Computed values

Compound & Symmetry & System & Theory & Remark & Result & measured \\
\hline
calcite-type titanium(III) borate & - & - & SCAN & doubtful & D(E) averaged from about 0.4 eV below to about 0.4 eV above EF 0.473 states/eV per atom; DOS spin polarization near EF 100 % & - \\
brucite-type H2NiO2 & - & Cu_{Ni}, 1 in 9 & r2SCAN+rVV10 & - & total magnetic moment per cell 17 μ_B; maximum site-projected spin moment 1.689 μ_B & - \\
Al3Ga5Te2Se2S4 & - & two-dimensional structure & DFT (PBE) & - & E_mix (reference: Al4TeSeS2 and Ga4TeSeS2 sheets of the same type) -3.434 meV atom⁻¹ & - \\
B1 lead monoselenide & - & - & LAK & - & computed electronic band gap 1.06 eV & band gap = 0.26 eV (halite, 298 K) \\
corundum-type diindium trioxide & R-3c, rhombohedral & Ge_{In}, 1 in 16 & r2SCAN meta-GGA & - & energy of substitution 1.33 eV & - \\
RuNiAl2 & P4/mmm & (110) surface, 8.4 Å film & DFT (PBE) & - & D(E) averaged from about 0.2 eV below to about 0.2 eV above EF 0.541 states/eV per atom & - \\
NaPF6 (sodium hexafluorophosphate) & Fm-3m, cubic & - & PET-MAD-S 1.6 (machine-learned potential) & - & atomic volume 14.5 Å3/atom & volume = 13.79 Å³/atom (diffraction) \\
BiSb3S6 & Cm & - & DFT-LDA & - & conduction-band effective mass 0.25 m_0 & - \\